At the PBEsol+DMFT level, cubic AlMn (Pm-3m) (biaxial ε_∥ = -1%, (111) plane) shows a theoretical E_g of 0.00 eV. According to HSE06 hybrid DFT, rhombohedral LiN3 (R-3m) has a theoretical direct band gap of 5.686 eV. At the LDA (VWN) level, monoclinic SnAg5 (C2) (biaxial ε_∥ = -3%, (100) plane) shows a theoretical E_g of 0.00 eV. At the HSE06 hybrid DFT level, ZrRhNiCu (Pmmm) shows a polycrystalline shear wave velocity of 2.995 km/s and a Debye temperature Θ_D from the average sound velocity of 413.3 K. At the DFT (PBEsol) level, orthorhombic Co4La2B2SiGe (Amm2) shows a DOS within ~0.4 eV of E_F of 0.571 states/eV per atom, a G_VRH of 74.51 GPa, an E_VRH of 186.2 GPa, a Γ-point frequency of the computational cell's topmost phonon branch of 587.9 cm⁻¹, a mixing energy relative to LaCo2BGe and LaCo2BSi in the I4mm structure of 1.401 meV atom⁻¹ and a Poisson's ratio from the Hill-averaged bulk and shear moduli of 0.250. At the r2SCAN meta-GGA level, trigonal BaSi2 (under uniaxial strain of -2.4% in the [0001] direction) (remark: without LO-TO splitting) shows a highest Γ-point phonon frequency of 403 cm⁻¹. Measurements on BaSi2 (orthorhombic, Pnma) find a highest zone-centre phonon of 486 cm⁻¹ (film, Raman microscopy). According to BEEF-vdW, orthorhombic In3As2N (Cmc21) has a Γ-point frequency of the computational cell's topmost phonon branch of 448.9 cm⁻¹ and a mixing energy relative to InN and InAs in the P63mc structure of 63.63 meV atom⁻¹. At the HSE06+BSE level, Li2GaBS4 (I-4) shows an index of refraction at 589 nm (excitons included) of 2.450. According to WC, tetragonal GaZn2LiS4 (I-42m) (remark: doubtful: it includes the strain energy of another functional's geometry) has a ΔE_f of -0.95 eV per atom. According to r2SCAN meta-GGA, cubic ZrN (biaxial ε_∥ = +1.6%, (110) plane) has a volume per atom of 12.3 Å^3/atom. As measured, unstrained ZrN (Fm-3m) has a volume of 11.99 Å³/atom (diffraction). According to HSE06 hybrid DFT, BaMg2O3 (Immm) (+1.6% biaxial strain in the (100) plane) has a theoretical direct band gap of 4.819 eV. According to PET-MAD-S 1.6+D3(BJ) (machine-learned potential), tetragonal Ba2HFBr2 (P-4m2) (remark: without LO-TO splitting) has a highest Γ-point phonon frequency of 821 cm⁻¹. At the DFT-LDA level, orthorhombic Pd2Ta (Immm) (biaxial ε_∥ = +1.2%, (001) plane) shows a Fermi velocity averaged over the Fermi surface of 5.353 10⁵ m/s, an energy relative to the unstrained structure of 5.506 meV atom⁻¹ and an average in-plane stress (σ_xx + σ_yy)/2 (tensile > 0) of 4.977 GPa. According to PBEsol+DMFT, tetragonal Zn6CuMn (P4/mmm) (+2% (001) biaxial strain, out-of-plane dimension fixed) has a theoretical E_g of 0.00 eV. According to PET-OMat-S (machine-learned potential), cubic NiMn3 (Pm-3m) has a longitudinal acoustic velocity (polycrystalline average) of 5.842 km/s, a polycrystalline shear wave velocity of 3.320 km/s and a Debye temperature Θ_D from the average sound velocity of 489.9 K. According to PET-OMat-S (machine-learned potential), SrAg2Y (Fm-3m) has a longitudinal acoustic velocity (polycrystalline average) of 3.245 km/s, a polycrystalline shear wave velocity of 1.588 km/s and a Debye temperature Θ_D from the average sound velocity of 177.4 K. At the DFT (PBEsol) level, hexagonal Ti3SiN2 (P63/mmc) shows a bulk modulus B of 221 GPa. At the r2SCAN+rVV10 level, tetragonal GaMn2Ge (I4mm) shows a volume per atom of 15.6 Å^3/atom. At the PET-OMAD-S (machine-learned potential) level, tetragonal BeLi2GeSe4 (I-4) shows a second-order elastic constant C44 of 27.84 GPa, a Poisson's ratio from the Hill-averaged bulk and shear moduli of 0.324, a longitudinal acoustic velocity (polycrystalline average) of 3.914 km/s, a polycrystalline shear wave velocity of 1.996 km/s and a Debye temperature Θ_D from the average sound velocity of 240.3 K. According to HSE06 hybrid DFT, tetragonal BiY2O2 (I4/mmm) (under uniaxial strain of +1.5% in the [100] direction) has a volume per atom of 20.2 Å^3/atom. According to r2SCAN meta-GGA, tetragonal SnPbSe2 (P4/mmm) (biaxial ε_∥ = -1.6%, (001) plane) has a theoretical E_g of 0.00 eV. According to DFT (PBEsol), hexagonal YCaKF6 (P-6) has a lowest zone-centre optic mode frequency (negative when imaginary) of 61.90 cm⁻¹, a mean clamped-ion dielectric constant of 2.471, a mean long-wavelength refractive index of 1.572 and a n_e − n_o of 0.027. At the DFT (PBEsol) level, Mg2SeTe (R-3m) (remark: without LO-TO splitting) shows a highest Γ-point phonon frequency of 303 cm⁻¹. According to DFT (PBEsol), YCuBC (P4/nmm) has a bulk modulus B of 149 GPa. According to HSE06 hybrid DFT, orthorhombic SnSrBaS4 (Ama2) has an average distance from Ba to its 7 nearest neighbors of 3.271 Å. According to HSE06 hybrid DFT, α-PbO2-type SnO2 (under +3.6% shear between [010] and [100]) has a theoretical direct band gap of 3.154 eV. As measured, SnO2 (Pbcn) has a band gap of 3.74 eV (film, optical transmission). According to PET-OMat-S (machine-learned potential), Sr4AsSbBr2 (P2/m) has a G_VRH of 13.67 GPa, an E_VRH of 34.48 GPa, a Poisson's ratio from the Hill-averaged bulk and shear moduli of 0.261, a longitudinal acoustic velocity (polycrystalline average) of 3.219 km/s, a polycrystalline shear wave velocity of 1.831 km/s and a Debye temperature Θ_D from the average sound velocity of 183.6 K. According to MACE-MPA-0 (machine-learned potential), trigonal Sn2Se3 (P-3m1) (remark: doubtful: it includes the strain energy of another functional's geometry) has a ΔE_f of -0.36 eV per atom. According to HSEsol, rhombohedral ordered Mg0.25Zn0.75O (R3m) has a theoretical direct band gap of 2.710 eV. Measurements on Mg0.25Zn0.75O (alloy, wurtzite, P63mc) find a band gap of 3.8 eV (film, 300 K, optical absorption). At the HSE06 hybrid DFT level, tetragonal Ga4InPSb4 (I-4) (lattice parameters set to InAl4PSb4 values) shows a theoretical E_g of 0.80 eV. According to HSE06 hybrid DFT, tetragonal AlGa2Ni3 (P4/mmm) has a DOS within ~0.4 eV of E_F of 0.304 states/eV per atom. At the vdW-DF3-opt1 level, Cs2AuAs (Cmcm) (+1.5% biaxial strain in the (001) plane, other dimensions held) shows a theoretical direct band gap of 0.908 eV.